DFT results

1. trigonal MnSe2Zn (space group P3m1, no. 156): GGA-PBE volume 24.8 Å3/atom
2. trigonal Br3Cs2I3V2 (space group P-3m1, no. 164), 2/2 superlattice: GGA-PBEsol (remark: not the ground state) volume 34.7 Å3/atom
3. tetragonal CoFeNi (space group I4mm, no. 107): EAM (force field) volume 11.2 Å3/atom
4. orthorhombic AlInP2 (space group Pmc2_1, no. 26): PET-MAD-S 1.6+D3(BJ) (machine-learned potential) volume 22.6 Å3/atom
5. beta-O3Te: GGA-PBEsol volume 11.7 Å3/atom [experimental value: volume = 11.35 Å³/atom (diffraction)]
6. CdMgO2 (space group P-4m2): GGA-PBEsol volume 13.9 Å3/atom
7. fluorite-type CoSi2 (space group Fm-3m): DFT-LDA volume 12.3 Å3/atom [experimental value: volume = 12.87 Å³/atom (diffraction)]
8. tetragonal CaH4Sr (space group P4/mmm, no. 123), 1/1 superlattice: GGA-PBE volume 15.3 Å3/atom
9. rhombohedral CuLiO6Ta2 (space group R32, no. 155), 1/1 superlattice: SevenNet-0+D3(BJ) (machine-learned potential) volume 10.9 Å3/atom
10. tetragonal Ba4BiSb (space group I4mm, no. 107), 1/1 superlattice: WC volume 41.7 Å3/atom
11. W: MS2 volume 15.6 Å3/atom [experimental value: volume = 15.85 Å³/atom (diffraction)]
12. tetragonal GaIrRe6 (space group P4/nmm, no. 129), 2/2 superlattice: r²SCAN volume 14.7 Å3/atom
13. MnFe2Co (space group P-6m2): PET-OMat-S (machine-learned potential) volume 10.3 Å3/atom
14. orthorhombic SSeZr (space group I2_12_12_1, no. 24): MACE-MPA-0+D3(BJ) (machine-learned potential) (remark: doubtful: it relaxed to a cell whose proportions differ from the given one's by over 8%) volume 29.2 Å3/atom
15. tetragonal NNb (space group I4_1md, no. 109): MACE-MPA-0 (machine-learned potential) volume 11.0 Å3/atom [experimental value: NNb (Fm-3m): volume = 10.50 Å³/atom (diffraction)]
16. orthorhombic GeHf2O8Si (space group Cmmm, no. 65): GGA-PBEsol volume 10.5 Å3/atom
17. Zr2TaTiSi4 (space group Pm), 2 + 2 superlattice: PET-MAD-S 1.6 (machine-learned potential) volume 16.2 Å3/atom
18. wurtzite HgSe (space group P63mc): PET-OMAD-S+D3(BJ) (machine-learned potential) volume 27.9 Å3/atom [experimental value: HgSe (F-43m): volume = 28.15 Å³/atom (diffraction)]
19. monoclinic BrCl2IK4 (space group P2/m, no. 10), 3/3 superlattice: GGA-PBE volume 37.0 Å3/atom
20. cubic Cl6CsRbSn (space group F-43m, no. 216), 1/1 superlattice: GGA-PBE volume 33.2 Å3/atom
21. triclinic AsBa2Br2P (space group P1, no. 1), 3/3 superlattice: GGA-PBEsol volume 32.2 Å3/atom
22. WSeS (space group P-6m2), 2 + 2 superlattice: DFT-LDA volume 18.2 Å3/atom
23. cubic HfV4Zr (space group F-43m, no. 216), 1/1 superlattice: r²SCAN volume 16.3 Å3/atom
24. BaSrTiSnO6 (space group P4mm), 1 + 1 superlattice: rigid-ion Morse (force field) volume 13.1 Å3/atom